Simulation summary

compound  symmetry  system  theory  remark  result  experiment
bcc P  -  -  RPA@r2SCAN  -  ΔE relative to R-3m 753.1 meV per atom  -
TiNbC  #164  P-3m1 atomic arrangement with 12% mixed pairs  PBEsol+DMFT  -  long-time d-shell moment in the paramagnet (maximum over sites) 0.125 μ_B; largest instantaneous d-shell moment m_inst 1.683 μ_B; quasiparticle mass enhancement 1.115  -
W  Fd-3m  +1.5% biaxial strain in the (001) plane  EAM (force field)  -  volume 17 Å^3/atom  unstrained W (Im-3m): volume = 15.85 Å³/atom (diffraction)
Sc3CoAg2  #123  -  TM  -  total magnetic moment per atom 0.1 μ_B/atom  -
Si  C2/m  -  HSE06  -  computed lowest direct bandgap 1.266 eV  Si (phase not stated): smallest direct gap = 3.4 eV (4.2 K, at the Γ point)
MnRuBr6  #12  in the unit cell of CuRuBr6  HSE06  -  total magnetic moment per atom 0.9 μ_B/atom  -
Sb4Se2S3  #15  -  r2SCAN+rVV10  doubtful  electron effective mass 0.70 m_e  -
MgCd2Te3  Cc  +1% uniaxial strain along [010]  HSE06  -  longest Cd–X distance (X = first-shell neighbor) 2.850 Å; average transverse strain -0.334 %  -
Kr  #225  +3% (111) biaxial strain  HSE06+BSE  -  binding energy E_bind of the lowest momentum-direct exciton 2.089 eV; spectral position of the lowest-energy bright exciton 6.512 eV; index of refraction n at a wavelength of 589 nm accounting for electron-hole attraction 1.464  unstrained Kr (fcc, Fm-3m): exciton binding energy = 1.53 eV (Wannier series Rydberg from n>1 states; n=1 exciton deviates, exciton series spectra); unstrained Kr (solid, Fm-3m): refractive index = 1.367 (at 589 nm, 67 K)
C6H4BrAsO2  #1  at p = 2 GPa  DD-r2SCANH  -  computed lowest direct bandgap 4.580 eV  -
SiAs  R3m  on the lattice of SiP  rVV10  -  C33 74.17 GPa; C44 15.80 GPa; Poisson's ratio (Hill) 0.280  -
Nb4Mo2Si3Ge  #74  -  r2SCAN  -  volume 16 Å^3/atom  -